Computed values

Q: What does GFN1-xTB (tight binding) give for Ga2PAs (#31)?
A: The volume is 23 Å³ per atom.

Q: What does GGA-PBE give for WMoTe4 (#187)?
A: The mean electron mass is 0.42 electron masses.

Task: estimate the GGA-PBEsol result for Zn3SeTe2 (#119).
Answer: volume 26 Å³ per atom

Q: What does GGA-PBE give for Zr2HF (#115) (pressure: 6 GPa)?
A: The density of states within about 0.2 eV of the Fermi level is 0.439 states/eV per atom and the mean Fermi velocity is 3.370 10⁵ m/s.

Task: estimate the PET-OMat-S (machine-learned potential) result for LiCrPO4 (#82).
Answer: shear modulus (Hill average) 25.87 GPa, Young's modulus (Hill average) 67.88 GPa, elastic constant C11 123.7 GPa, elastic constant C12 46.33 GPa, elastic constant C13 42.54 GPa and elastic constant C33 63.27 GPa

Task: estimate the GGA-PBEsol result for zinc-blende GaSb.
Answer: volume 29 Å³ per atom

Q: What does GGA-PBEsol give for Hf3TiO8 (#115) (fixed Hf3ZrO8 cell)?
A: The lowest optical phonon at the zone centre (negative if imaginary) is -177.1 cm⁻¹ and the mean electronic relative permittivity is 5.981.

Task: estimate the LDA result for Ag2CrO4 (Cmcm).
Answer: hole mass (harmonic mean over directions) 1.129 m_e

Q: What does GGA-PBE give for a free-standing 2D crystal of TaNbS2Se2?
A: The density of states within about 0.2 eV of the Fermi level is 0.704 states/eV per atom.

Q: What does GGA-PBEsol give for Li5ZrNAs2 (#123)?
A: The energy of formation is -0.8 eV per atom.

Task: estimate the SevenNet-0 (machine-learned potential) result for Zn2SnGeO6 (#146) (biaxial ε_∥ = +3%, (10-10) plane).
Answer: volume 11 Å³ per atom

Q: What does GGA-PBE give for HgZnS2 (#186) (uniaxial strain ∥ [1-100]: +0.75%)?
A: The mean electron mass is 0.06 electron masses.

Task: estimate the PBE+D3(BJ) result for hexagonal HgO (P3121).
Answer: volume 17 Å³ per atom
Experimentally, HgO (Imm2) has a volume of 16.13 Å³/atom (diffraction).

Task: estimate the PBE+U result for LaMn2NbO6 (#7).
Answer: net moment 0.0 μB per atom

Task: estimate the GGA-PBE result for CdSiN2 (#160) (pressure: 8 GPa).
Answer: lattice constant a 3.101 Å, lattice constant c 17.14 Å, density 5.880 g/cm³, mean distance to the nearest neighbour 1.824 Å, shortest distance from N to its first shell of neighbours 1.621 Å and longest distance from N to its first shell of neighbours 1.901 Å

Task: estimate the GGA-PBEsol result for Pb2HfRuO6 (#107).
Answer: net moment 0.2 μB per atom

Q: What does SevenNet-l3i5 (machine-learned potential) give for MnCoNi6 (#123)?
A: The volume is 11 Å³ per atom.

Q: What does MS2 give for MgCdZn2O4 (Amm2)?
A: The hole mass (harmonic mean over directions) is 0.506 m_e.

Task: estimate the Tersoff (force field) result for Ge5Si (#44) (biaxial ε_∥ = +1%, (001) plane).
Answer: lowest optical phonon at the zone centre (negative if imaginary) 132.4 cm⁻¹

Q: What does LDA give for HfTiS4 (#164) (biaxial ε_∥ = +1%, (0001) plane)?
A: The volume is 19 Å³ per atom.

Q: What does PW91 give for Li3In (#139)?
A: The density of states within about 0.2 eV of the Fermi level is 0.392 states/eV per atom and the mean Fermi velocity is 6.862 10⁵ m/s.

Q: What does SevenNet-l3i5 (machine-learned potential) give for Pt2IrAg (C2/m)?
A: The bulk modulus is 171 GPa.

Task: estimate the GGA-PBEsol result for Ba2ZrPbO6 (#87) (biaxial ε_∥ = +0.8%, (001) plane) (remark: without LO-TO splitting).
Answer: top optical phonon 714 cm⁻¹

Q: What does GGA-PBEsol give for hexagonal close-packed Mo?
A: The density of states within about 0.2 eV of the Fermi level is 1.316 states/eV per atom, the mean Fermi velocity is 5.152 10⁵ m/s and the energy relative to the fcc structure is 12.95 meV/atom.